Calculations on HfWTiC₃ in P3m1 with DFT-r2SCAN yield a V/N of 10.9 Å³/atom.
With DFT-PBE, we obtain for 2H-Si₀.₅Ge₀.₅ (+1.2% biaxial strain parallel to (0001)) a V/N of 22.6 Å³/atom.
Calculations on TiNbWAl₅ in P4/mmm with PET-MAD-S 1.6 (machine-learned potential) yield an incompressibility of 128 GPa.
In experiments on AgTi3 (P4/mmm), the volume is 17.31 Å³/atom (diffraction). Calculations on AgTi₃ in I4/mmm with DFT-PBE yield a V/N of 17.2 Å³/atom.